Calculated properties

At the r2SCANh level, Ba<sub>3</sub>SiO (Imma, No. 74) (at 1.5 GPa) shows a calculated band gap of 0.50 eV. As measured, Ba3SiO (orthorhombic inverse perovskite, Pnma) at ambient pressure has a band gap of 0.62 eV (ceramic, 300 K, diffuse reflectance). According to OFR2, CuRh<sub>2</sub>Ta (P4/mmm, No. 123) has a density of states within about 0.2 eV of the Fermi level of 0.161 states/eV per atom and a mean Fermi velocity of 5.588 10⁵ m/s. At the vdW-DF2 level, Ni<sub>4</sub>Pt<sub>4</sub>SrBa<sub>3</sub> (Pmm2, No. 25) shows a volume of 22.1 Å³ per atom. According to r2SCAN-L, VZrTa<sub>3</sub>N<sub>5</sub> (P3m1, No. 156) has a density of states within about 0.2 eV of the Fermi level of 0.245 states/eV per atom. According to MACE-MPA-0+D3(BJ) (machine-learned potential), MgSiPSb (Cc, No. 9) has a formation energy of -0.20 eV per atom. According to mBEEF, YLi<sub>2</sub>O<sub>6</sub>I (R-3, No. 148) (at 12 GPa) has a calculated band gap of 4.08 eV. At the GGA-PBEsol level, Ir<sub>4</sub>Nb (I4/m, No. 87) shows a lowest optical phonon at the zone centre (negative if imaginary) of 113.0 cm⁻¹. According to HSE, LaCuGe (P-6m2) (remark: doubtful: it includes the strain energy of another functional's geometry) has a formation energy of -0.73 eV per atom. At the HSE level, YB (P2<sub>1</sub>/m, No. 11) shows a volume of 18.4 Å³ per atom. At the r²SCAN level, NiSiO3 (R-3) shows a density of 5.145 g/cm³, a mean distance to the nearest neighbour of 1.808 Å, a lattice constant a of 4.705 Å, a lattice constant c of 13.61 Å and a mean distance from the Si site to its 6 nearest neighbours of 1.790 Å. According to r2SCAN+D4, Zn<sub>2</sub>RbBO<sub>3</sub>Br<sub>2</sub> (R32, No. 155) has a static dielectric constant of 4.7. At the PET-MAD-S 1.6+D3(BJ) (machine-learned potential) level, Li<sub>3</sub>N (Pm-3m, No. 221) (+1.5% uniaxial strain along [001]) shows a mean lattice thermal conductivity at 300 K of 24.04 W/(m K), a lattice thermal conductivity across the c axis at 300 K of 24.16 W/(m K), a lattice thermal conductivity along the c axis at 300 K of 23.80 W/(m K) and a mean lattice thermal conductivity at 300 K with a single isotope of each element of 25.54 W/(m K).